Crystal	Space group	System	Theory	Result	lab value
trigonal WNbS2Se2	P3m1	-	optB88-vdW	incompressibility 51 GPa	-
monoclinic ordered Ga0.5Sc0.5BN2	Cm	-	DFT (PBEsol)	directional harmonic mean hole mass ⟨1/mh*⟩⁻¹ 1.199 m_0	-
hexagonal Nb7Mn6B8	P6/m	-	DFT (PBE)	cell parameter a 9.206 Å; lattice constant c 3.148 Å	-
orthorhombic CuSeO4	Cmcm	-	BLYP	maximum site-projected spin moment 0.648 Bohr magnetons	CuSeO4 (Pnma): ordered moment 0.9 μB (for Cu, 7.2 K)
tetragonal RbNa2MnF5	P4/mbm	-	PBE+U	cell volume per atom 16 A^3/atom	-
Ba2YNbO6	Fm-3m	+1.5% biaxial strain in the (110) plane	HSE06@PBE	calculated minimum direct energy gap 4.688 eV	unstrained Ba2YNbO6 (Fm-3m): band gap 3.8 eV (powder, diffuse reflectance)
CuIn4	I4/mmm	-3% uniaxial strain along [100]	PET-OMAD-S (machine-learned potential)	ΔE vs. the undeformed cell 1.997 meV atom⁻¹; uniaxial normal stress (compression negative) -1.143 GPa	-
Pb2TiVO6	P4/mmm	-	SevenNet-l3i5 (machine-learned potential)	cell volume per atom 12 A^3/atom	-